When CdGaAsS in Pmn21 is calculated with r2SCAN+rVV10, the enthalpy of formation is -0.60 eV/atom.
When Ga3Co4Ti in R-3m, no. 166 is calculated with r²SCAN, the enthalpy of formation is -0.33 eV/atom.
We ran r2SCAN+U on NiTe2O5 in Pnma, no. 62 and found that its enthalpy of formation is -1.20 eV/atom.
We ran r²SCAN on La3Si2O in C2/c, no. 15 and found that its enthalpy of formation is -1.50 eV/atom.
We ran r²SCAN on defect chalcopyrite Ga2ZnSe4 and found that its enthalpy of formation is -0.77 eV/atom.
When MgGaTiP3O12 in R3c, no. 161 is calculated with r2SCAN+U, the enthalpy of formation is -2.72 eV/atom.
When Tl4Ca3 in R-3, no. 148 is calculated with r²SCAN, the enthalpy of formation is -0.45 eV/atom.
We ran r²SCAN on Zn2Ba2ClF7 in P2_1/m, no. 11 and found that its enthalpy of formation is -3.27 eV/atom.
When ZnGaAlS4 in I-4 is calculated with r²SCAN, the enthalpy of formation is -1.04 eV/atom.
When Ni2USi2 in I4/mmm, no. 139 is calculated with r²SCAN, the enthalpy of formation is -0.70 eV/atom.
We ran r²SCAN on BeK2F4 in Pnma, no. 62 and found that its enthalpy of formation is -3.32 eV/atom.
We ran r²SCAN on Ga4Co5Fe in P4/mmm, no. 123 and found that its enthalpy of formation is -0.20 eV/atom.
When Y2AsBr2 in R-3m is calculated with r²SCAN, the enthalpy of formation is -1.97 eV/atom.
When Ag2GaAlSe2S2 in C2 is calculated with r²SCAN, the enthalpy of formation is -0.70 eV/atom.
We ran r²SCAN on InMg2AgTe4 in I-42m, no. 121 and found that its enthalpy of formation is -0.71 eV/atom.
When fcc Ge (spin-restricted) is calculated with r²SCAN, the enthalpy of formation is 0.58 eV/atom.
When Zn9Pd2Sr in I4_1/amd, no. 141 is calculated with r²SCAN, the enthalpy of formation is -0.36 eV/atom.
When BiBa2O4 in I4/mmm, no. 139 is calculated with r²SCAN, the enthalpy of formation is -2.23 eV/atom.
When ordered Sn0.5Ge0.5O2 in Cmmm, no. 65 is calculated with r²SCAN, the enthalpy of formation is -1.79 eV/atom.
We ran r2SCAN+U on Ba2CuSi2O7 in P-421m and found that its enthalpy of formation is -2.89 eV/atom.
When Hf5Al2N3 in R-3m, no. 166 is calculated with r²SCAN, the enthalpy of formation is -1.31 eV/atom.
We ran r2SCAN+U on MgMn(CO3)2 in R-3 and found that its enthalpy of formation is -2.08 eV/atom.
We ran r2SCAN+rVV10 on LiZn2InTe4 in I-42m and found that its enthalpy of formation is -0.63 eV/atom.
We ran r²SCAN on Ga2Mg4Sr in Cmmm, no. 65 and found that its enthalpy of formation is -0.27 eV/atom.
When ZrMgSb in I4/mmm, no. 139 is calculated with r²SCAN, the enthalpy of formation is -0.59 eV/atom.
We ran r2SCAN+rVV10 on Bi25TlO39 in P1, no. 1 and found that its enthalpy of formation is -1.32 eV/atom.
We ran r2SCAN+rVV10 on BiIn3S6 in P21/m and found that its enthalpy of formation is -0.67 eV/atom.
We ran r²SCAN on Ge3P4 in P-43m, no. 215 and found that its enthalpy of formation is 0.02 eV/atom.
When WBi2O6 in Aea2, no. 41 is calculated with r2SCAN+rVV10, the enthalpy of formation is -1.90 eV/atom. Measurements on WBi2O6 (Pca21) find a formation enthalpy of -1441 kJ/mol (oxide-melt solution calorimetry).
When Ga2SiTe in P-4m2 is calculated with r²SCAN, the enthalpy of formation is -0.18 eV/atom.
When Al5CuPdBa in P4mm, no. 99 is calculated with r²SCAN, the enthalpy of formation is -0.39 eV/atom.
We ran r2SCAN+rVV10 on AlInAg2Te4 in I-4, no. 82 and found that its enthalpy of formation is -0.36 eV/atom.